DFT results

Compound & Space group & System & Theory & Result & observed \\
\hline
B2 InRh & - & - & DFT (PBE) & crystal density 10.65 g/cm^3; mean nearest-neighbour distance 2.804 Å; length of lattice vector a 3.238 Å; avg. NN distance at the In site (8 neighbors) 2.804 Å & a = 3.2 Å (CsCl type (B2)) \\
rhombohedral Au₃Hf & R3̄m & - & r2SCAN meta-GGA & crystal density 17.41 g/cm^3; mean nearest-neighbour distance 2.843 Å; length of lattice vector a 6.048 Å; c 20.85 Å; avg. NN distance at the Au site (12 neighbors) 2.963 Å & - \\
trigonal CaGeP₂ & P3m1 & - & DFT (PBEsol) & crystal density 2.826 g/cm^3; mean nearest-neighbour distance 2.388 Å; length of lattice vector a 3.993 Å; c 7.432 Å; avg. NN distance at the Ca site (4 neighbors) 2.725 Å & - \\
cubic Al₃Ir & Pm3̄m & - & DFT (PBEsol) & crystal density 7.981 g/cm^3; mean nearest-neighbour distance 2.719 Å; length of lattice vector a 3.845 Å; shortest Ir–X distance (X any atom) 2.719 Å & - \\
rhombohedral IrNi & R3̄m & - & DFT (PBEsol) & crystal density 16.73 g/cm^3; mean nearest-neighbour distance 2.561 Å; length of lattice vector a 2.644 Å; c 12.34 Å; avg. NN distance at the Ir site (12 neighbors) 2.603 Å & - \\
rhombohedral CHfNTi & R3m & - & DFT (PBEsol) & crystal density 9.757 g/cm^3; mean nearest-neighbour distance 2.186 Å; length of lattice vector a 3.125 Å; c 15.24 Å; avg. NN distance at the Ti site (6 neighbors) 2.175 Å & - \\
Cs2CdPbBr6 & Fm-3m & -1% biaxial strain in the (001) plane & DFT (PBEsol) & crystal density 4.925 g/cm^3; mean nearest-neighbour distance 2.989 Å; shortest Br–X distance (X in the first shell) 2.706 Å; distance from Br to its farthest first-shell neighbor 2.940 Å; lattice strain perpendicular to the (001) planes 0.551 % & - \\
monoclinic GeO₄Ti & P2₁/c & - & DFT (PBE) & crystal density 4.990 g/cm^3; mean nearest-neighbour distance 1.921 Å; length of lattice vector a 5.440 Å; b-axis lattice constant 4.548 Å; c 5.418 Å; lattice angle β of the conventional cell 113.7 ° & - \\
rock-salt NbC & Fm-3m & - & DFT (PBEsol) & crystal density 7.908 g/cm^3; mean nearest-neighbour distance 2.225 Å; length of lattice vector a 4.450 Å; avg. NN distance at the Nb site (6 neighbors) 2.225 Å & density 7.8 g/cm³ (face-centred cubic), a = 4.461 Å (γ, fcc (rock-salt)) \\
orthorhombic scandium tantalate (ScTaO₄) & Cmmm & - & DFT (PBEsol) & crystal density 6.779 g/cm^3; mean nearest-neighbour distance 1.997 Å; length of lattice vector a 6.660 Å; b-axis lattice constant 6.853 Å; c 3.112 Å; avg. NN distance at the Sc site (6 neighbors) 2.097 Å & - \\
cubic C₄TaZr₃ & Pm3̄m & - & r2SCAN meta-GGA & crystal density 8.344 g/cm^3; mean nearest-neighbour distance 2.321 Å; length of lattice vector a 4.642 Å; avg. NN distance at the Ta site (6 neighbors) 2.321 Å & - \\
hexagonal As₂BiCu₃P & P6̄m2 & - & r2SCAN meta-GGA & crystal density 5.616 g/cm^3; mean nearest-neighbour distance 2.406 Å; length of lattice vector a 4.407 Å; c 10.20 Å; mean distance between the Cu site and its first-shell neighbors 2.493 Å & - \\
orthorhombic BiKO₆Ti₂ & Pmm2 & - & DFT (PBE) & crystal density 5.230 g/cm^3; mean nearest-neighbour distance 1.999 Å; length of lattice vector a 3.771 Å; b-axis lattice constant 7.691 Å; c 4.815 Å; avg. NN distance at the Ti site (6 neighbors) 2.131 Å & K0.5Bi0.5TiO3 (alloy, tetragonal, P4mm): density 5.77 g/cm³ (ceramic, 298 K, X-ray density, powder XRD Rietveld) \\
orthorhombic AsCe₂GaSb₄ & Cmmm & - & DFT (PBEsol) & crystal density 8.029 g/cm^3; mean nearest-neighbour distance 3.093 Å; length of lattice vector a 6.244 Å; b-axis lattice constant 19.36 Å; c 6.239 Å & - \\
SnSiO4 & F-43m & - & r2SCAN meta-GGA & crystal density 2.620 g/cm^3; mean nearest-neighbour distance 1.658 Å; length of lattice vector a 8.115 Å; avg. NN distance at the Sn site (4 neighbors) 1.905 Å & - \\
NaCl-type tin antimonide & - & - & DFT (PBEsol) & crystal density 7.075 g/cm^3; mean nearest-neighbour distance 3.044 Å; length of lattice vector a 6.089 Å; avg. NN distance at the Sb site (6 neighbors) 3.044 Å & density 6.94 g/cm³ (B1), a = 6.142 Å (cubic B1) \\
hexagonal NbSe₂Te₂Y & P6̄m2 & - & PBE+D3(BJ) & crystal density 6.295 g/cm^3; mean nearest-neighbour distance 2.812 Å; length of lattice vector a 3.855 Å; c 12.19 Å; avg. NN distance at the Nb site (6 neighbors) 2.824 Å & - \\
ThCr2Si2-type Pd₂Sb₂Sr & - & - & r2SCAN meta-GGA & crystal density 7.587 g/cm^3; mean nearest-neighbour distance 2.851 Å; length of lattice vector a 4.649 Å; c 11.02 Å; avg. NN distance at the Sb site (5 neighbors) 2.712 Å & a = 4.588, c = 10.737 Å (high-temperature form, ThCr2Si2 type) \\
tetragonal ordered Si₀.₅Ge₀.₅ & I4̄m2 & - & DFT (PBE) & crystal density 4.843 g/cm^3; mean nearest-neighbour distance 2.582 Å; length of lattice vector a 4.972 Å; c 2.794 Å; avg. NN distance at the Ge site (6 neighbors) 2.653 Å & - \\
β-silicon nitride & - & - & DFT (PBEsol) & crystal density 3.151 g/cm^3; mean nearest-neighbour distance 1.741 Å; length of lattice vector a 7.648 Å; c 2.919 Å; shortest Si–X distance (X any atom) 1.738 Å & density 3.1 g/cm³ (β, ceramic, hot-pressed), a = 7.609, c = 2.908 Å (diffraction) \\
trigonal Cd₂OS & P3m1 & - & DFT (PBEsol) & crystal density 5.588 g/cm^3; mean nearest-neighbour distance 2.281 Å; length of lattice vector a 3.846 Å; c 6.329 Å; avg. NN distance at the Cd site (4 neighbors) 2.371 Å & - \\
orthorhombic NiSiTi & Pnma & - & DFT (PBEsol) & crystal density 5.826 g/cm^3; mean nearest-neighbour distance 2.375 Å; length of lattice vector a 6.091 Å; b-axis lattice constant 3.624 Å; c 6.953 Å; avg. NN distance at the Ni site (4 neighbors) 2.307 Å & a = 6.148, b = 3.67, c = 7.017 Å (diffraction, on the paper's own axes) \\
orthorhombic CdF₃H₃Pb & Pmmm & - & DFT (PBEsol) & crystal density 4.412 g/cm^3; mean nearest-neighbour distance 2.019 Å; length of lattice vector a 3.759 Å; b-axis lattice constant 4.291 Å; c 8.860 Å; avg. NN distance at the Pb site (6 neighbors) 2.066 Å & - \\
rhombohedral ordered CdSe₀.₅Te₀.₅ & R3m & - & DFT (PBE) & crystal density 5.418 g/cm^3; mean nearest-neighbour distance 2.734 Å; length of lattice vector a 4.538 Å; c 22.24 Å; avg. NN distance at the Cd site (4 neighbors) 2.781 Å & - \\